Ti₃RhZn₂ (P4mm)
functional: HSE03
mean atomic volume: 15.3 A^3/atom

gallium(III) nitride, under biaxial strain of +1% in the (10-10) plane
functional: r2SCAN meta-GGA
mean atomic volume: 11.5 A^3/atom
expt.: unstrained GaN (P63mc): volume 11.52 Å³/atom (diffraction)

trigonal silver dicyanamide (P3₁21), [1-100] axis strained uniaxially by +1%
functional: DFT (PBEsol)
remark: doubtful: two programs disagree under PBEsol
mean atomic volume: 14.6 A^3/atom
expt.: unstrained AgC2N3 (Pnma): volume 14.53 Å³/atom (diffraction)

VCo2Zn (Fm-3m)
functional: TM
mean atomic volume: 11.4 A^3/atom

ordered Ga₀.₂₅Al₀.₇₅N (C2/m)
functional: OFR2
mean atomic volume: 8.6 A^3/atom

Nb₅VIn₂ (I4/mmm)
functional: MACE-MPA-0 (machine-learned potential)
mean atomic volume: 18.6 A^3/atom

Ti₂Pb (Cmcm)
functional: DFT (PBEsol)
mean atomic volume: 18.5 A^3/atom

MgLaPt₂Al₂ (P-3m1)
functional: r2SCAN meta-GGA
mean atomic volume: 19.8 A^3/atom

Sc₄Sb₃Se (Pm-3m)
functional: DFT-LDA
mean atomic volume: 22.5 A^3/atom

TiTaSnSe₆ (P3m1)
functional: DFT-LDA
mean atomic volume: 21.7 A^3/atom

Ni₂Cu₂Al (I4/mmm), under biaxial strain of +2% in the (001) plane
functional: EAM (force field)
mean atomic volume: 12.8 A^3/atom

GaAsO3 (R3m)
functional: r2SCAN meta-GGA
mean atomic volume: 12.5 A^3/atom

AgLiSn₂Br₆ (R3)
functional: DFT (PBEsol)
mean atomic volume: 29.4 A^3/atom

LiFeBr₄ (I-4)
functional: HSE06 hybrid DFT
mean atomic volume: 34.9 A^3/atom

BeMg₄S₄Te (R3m)
functional: DFT (PBEsol)
mean atomic volume: 22.7 A^3/atom

Cd₂SO (Cm)
functional: DFT-LDA
mean atomic volume: 18.6 A^3/atom

Rb₃BAs₂ (C2/c)
functional: DFT (PBEsol)
mean atomic volume: 33.6 A^3/atom
expt.: volume 34.62 Å³/atom (diffraction)

MgCu₄Al (F-43m)
functional: r2SCAN meta-GGA
mean atomic volume: 13.3 A^3/atom

AsSeO (I4/mmm)
functional: HSE06 hybrid DFT
mean atomic volume: 16.2 A^3/atom

TaNbAsP (Pc)
functional: Hartree-Fock
mean atomic volume: 17.2 A^3/atom

HfZrS2Se2 (P1)
functional: SCAN+rVV10
mean atomic volume: 23.9 A^3/atom

BaYSe₂F (P4/mmm), under biaxial strain of -2% in the (001) plane
functional: rev-vdW-DF2
mean atomic volume: 26.4 A^3/atom

CsYHgBr₆ (P312), at 1 GPa
functional: PET-OMAD-S+D3(BJ) (machine-learned potential)
mean atomic volume: 34.1 A^3/atom

MgSc2Pt2 (Immm)
functional: r2SCAN meta-GGA
mean atomic volume: 18.8 A^3/atom

In2Al2NP3 (C2)
functional: vdW-DF3-opt2
mean atomic volume: 20.0 A^3/atom

Au3Ag3Al2 (P-62m)
functional: DFT (PBEsol)
mean atomic volume: 16.5 A^3/atom

ordered AuMg₀.₅Zn₀.₅ (P4/mmm)
functional: SOGGA
mean atomic volume: 16.0 A^3/atom

BaMgAg₂V₂O₈ (P-3)
functional: r2SCAN+D3(BJ)-ATM
mean atomic volume: 13.4 A^3/atom

ordered AlSb₀.₅As₀.₅ (P4/mmm)
functional: PET-OMat-S (machine-learned potential)
mean atomic volume: 21.4 A^3/atom

CoNiB₂ (Pmn2₁)
functional: PET-OMat-S (machine-learned potential)
mean atomic volume: 7.9 A^3/atom

Sc2TiN2 (Immm)
functional: r2SCAN meta-GGA
mean atomic volume: 13.0 A^3/atom

AlB2N3 (Imm2), -1% biaxial strain in the (010) plane
functional: LAK
mean atomic volume: 7.2 A^3/atom